Computed values

When AlAsO4 (space group C2221) (-1% biaxial strain in the (001) plane) is calculated with LDA, the hole conductivity effective mass (directional harmonic mean) is 2.574 m0.

When Co3CuAl4 (space group P2/m) (+1.2% uniaxial strain along [001]) is calculated with LDA, the calculated electronic band gap is 0.00 eV.

We ran PBEsol+DMFT on MoAu4 (space group C2/m) (+2% biaxial strain in the (010) plane) and found that its long-time d-shell moment in the paramagnet (maximum over sites) is 1.650 μ_B and its instantaneous d-shell moment (maximum over sites) is 2.431 μ_B.

When Fe3N (space group P6322) (spins up-down-up-down) is calculated with PBEsol, the largest local magnetic moment (spin contribution) is 1.506 μ_B and the density of states N(E) averaged over approximately EF ± 0.4 eV is 1.474 states/eV per atom. Experiment gives Fe3N (P6322) an ordered moment of 2.2 μB (powder, for Fe, 4.2 K, time-of-flight neutron diffraction).

When TaMo3S7Te (space group P3m1) (+6.75% shear strain between [11-20] and [1-100]) is calculated with r2SCAN+D3(BJ), the density of states N(E) averaged over approximately EF ± 0.4 eV is 0.219 states/eV per atom, the strain energy is 21.05 meV atom⁻¹ and the shear stress is 5.149 GPa.

When HgPbSSe (space group P2/m) (at 1.5 GPa) is calculated with PBEsol, the ρ_calc is 9.078 g/cm³, the average distance from each atom to its closest neighbor is 2.777 Å, the shortest bond length from Se to its first coordination sphere is 2.698 Å and the longest Se–neighbour distance in the first coordination sphere is 2.698 Å.

When NaCl-type LiH is calculated with r2SCAN, the B0 is 35 GPa. As measured, it has a bulk modulus of 36 GPa (NaCl).

When Ag2MgSnSe2Te2 (space group C2) is calculated with PBEsol, the arithmetic mean of the Voigt and Reuss shear moduli is 12.46 GPa, the Hill Young's modulus EH is 34.31 GPa, the Voigt-Reuss-Hill Poisson ratio ν_VRH is 0.377, the polycrystalline P-wave velocity is 3.413 km s⁻¹, the transverse elastic wave velocity in the polycrystal is 1.517 km s⁻¹ and the Debye temperature from elastic constants is 164.8 K.

We ran r2SCAN on BiSb3S3 (space group R-3m) (+2% biaxial strain in the (0001) plane) and found that its density of states N(E) averaged over approximately EF ± 0.4 eV is 0.094 states/eV per atom.

When Ba3WO6 (space group Fm-3m) (at 5 GPa) is calculated with PBEsol (remark: doubtful), the hole conductivity effective mass (directional harmonic mean) is 0.742 m0.

We ran PBEsol on beta-AgGaO2 (-1% biaxial strain in the (100) plane) and found that its V/N is 13.4 Å³ per atom. As measured, unstrained AgGaO2 (Pna21) has a volume of 13.59 Å³/atom (293 K, diffraction).

When TaW5Mo4 (space group P4/mmm) is calculated with EAM (force field), the V/N is 16.1 Å³ per atom.